Simulation summary

## orthorhombic Sc$_7$O$_6$N$_2$ (Cmcm)
r2SCAN results
ΔE$_f$: -3.1 eV atom⁻¹

## monoclinic NaTi$_2$Cl$_6$ (C2/m)
r2SCAN+U results
ρ: 2.55 g/cm³
energy relative to competing phases: -12 meV atom⁻¹

## Sc14Sn3N13 (R-3m)
r2SCAN+rVV10 results
ρ: 4.98 g/cm³
energy relative to competing phases: 21 meV atom⁻¹
atomization energy per atom: 6.38 eV atom⁻¹
total DOS at the Fermi energy: 0.14 per eV per atom

## monoclinic OsC$_2$O$_2$I$_2$ (P2$_1$/c)
r2SCAN+rVV10 results
total magnetic moment per atom: 0.0 Bohr magnetons per atom

## α-PdBi2 (C2/m)
r2SCAN results
total magnetic moment per atom: 0.0 Bohr magnetons per atom

## rhombohedral BaHfP$_2$ (R$\bar{3}$m)
r2SCAN results
mean atomic volume: 25 Å^3/atom

## KLa12Sn2VO24 (R3)
r2SCAN results
ρ: 5.67 g/cm³
energy relative to competing phases: 115 meV atom⁻¹
atomization energy per atom: 6.41 eV atom⁻¹

## cubic LiIn (Pm$\bar{3}$m)
r2SCAN results
mean atomic volume: 19 Å^3/atom
observed: LiIn (Fd-3m): volume 19.53 Å³/atom (diffraction)

## triclinic Ba$_7$Cu$_8$HgSi$_{16}$O$_{48}$ (P1)
HSE06 results
remark: the magnetic order is undecided
maximum local magnetic moment: 0.74 Bohr magnetons
μ_0M_s: 0.00 T
energy of the lowest non-ferromagnetic order relative to the ferromagnetic state: -2.2 meV per magnetic atom

## tetragonal Ca$_4$P$_2$O (I$\bar{4}$2d)
r2SCAN+rVV10 results
ΔE$_f$: -1.7 eV atom⁻¹

## orthorhombic LiTiVO$_4$ (110) surface (Imma)
r2SCAN results
remark: on (110), nearest to O and V
NH$_3$ dissociation barrier starting from the gas-phase molecule at the r2SCAN level: 0.00 eV
energy barrier for NH$_3$ dissociation from the molecularly adsorbed state (r²SCAN): 1.03 eV
transition-state energy E$_{TS}$ for dissociative adsorption of NH$_3$ (r²SCAN): 0 eV
final-state energy for NH$_3$ dissociation onto adjacent sites (r2SCAN): -0.41 eV

## triclinic Ba$_4$Fe$_4$(PO$_4$)(SO$_4$)$_7$ (P1)
r2SCAN+U results
remark: the magnetic order is undecided
maximum local magnetic moment: 3.97 Bohr magnetons
μ_0M_s: 0.02 T
energy of the lowest non-ferromagnetic order relative to the ferromagnetic state: -1 meV per magnetic atom